Calculated properties

We ran DFT (PBE) on Hf$_{2}$MoNb$_{2}$N$_{5}$ in I4mm, No. 107 and found that its mean atomic volume is 11.1 Å3/atom.
When a freestanding sheet of CdWMoO$_{6}$ is calculated with r2SCAN meta-GGA, the vacuum work function is 4.69 eV.
We ran DFT (PBEsol) on SrSnS$_{3}$ in R3m, No. 160 and found that its mean atomic volume is 23.4 Å3/atom.
We ran DFT (PBEsol) on Cd3TeO6 in P21/c (-1.5% biaxial strain in the (010) plane) and found that its m$_{h}$* (harmonic average over directions) is 1.513 m0, its elastic strain energy is 3.704 meV atom⁻¹ and its ⟨σ$_{∥}$⟩ (tension positive) is -2.998 GPa.
When ScAuGa in P63mc is calculated with PET-MAD-S 1.6 (machine-learned potential), the minimum optical phonon frequency ω$_{min}$ at the Γ point (imaginary modes negative) is 72.54 cm-1.
We ran r2SCAN meta-GGA on MgSnAs$_{2}$ in I$\bar{4}$2d, No. 122 (at the lattice parameters of MgGeAs$_{2}$) and found that its elastic tensor component C$_{33}$ is 89.43 GPa, its elastic tensor component C$_{44}$ is 35.51 GPa, its Voigt-Reuss-Hill Poisson ratio ν$_{VRH}$ is 0.384, its longitudinal sound velocity v$_{l}$ (polycrystalline) is 4.795 km/s, its transverse sound velocity v$_{t}$ of the polycrystalline aggregate is 2.083 km/s and its Debye temperature Θ$_{D}$ from the average sound velocity is 240.7 K.
We ran SevenNet-0 (machine-learned potential) on CoNiAl$_{2}$ in P4/mmm, No. 123 (biaxial ε$_{∥}$ = -1.2%, (110) plane) and found that its elastic strain energy is 1.312 meV atom⁻¹ and its ⟨σ$_{∥}$⟩ (tension positive) is -1.452 GPa.
We ran DFT (PBE) on Sn$_{3}$Al in P4/mmm, No. 123 and found that its crystallographic density D$_{x}$ is 6.304 g/cm^3, its mean nearest-neighbour (NN) spacing is 3.147 Å, its cell parameter a is 3.514 Å, its unit cell dimension c is 8.172 Å and its average distance from the Sn site to its 12 nearest neighbors is 3.353 Å.
We ran r2SCAN+D3(BJ) on AgGaS$_{2}$ in P$\bar{6}$m2, No. 187 and found that its mean atomic volume is 22.8 Å3/atom. When AgGaS2 (I-42d) is measured, the volume is 21.15 Å³/atom (diffraction).
We ran SevenNet-0 (machine-learned potential) on Ba2LiAlO4 in P4/mmm and found that its elastic tensor component C$_{44}$ is 24.15 GPa, its Voigt-Reuss-Hill Poisson ratio ν$_{VRH}$ is 0.310, its longitudinal sound velocity v$_{l}$ (polycrystalline) is 4.998 km/s, its transverse sound velocity v$_{t}$ of the polycrystalline aggregate is 2.625 km/s and its Debye temperature Θ$_{D}$ from the average sound velocity is 350.0 K.
We ran WC on AuZn in Pm$\bar{3}$m, No. 221 (at the lattice parameters of CuZn) and found that its theoretical energy gap is 0.00 eV. Measurements on unstrained AuZn (CsCl type, Pm-3m) find a band gap of 0 eV (a metal, no gap).
We ran DFT (PBEsol) on FeTaO2Se2 in P2/m and found that its mean atomic volume is 15.6 Å3/atom.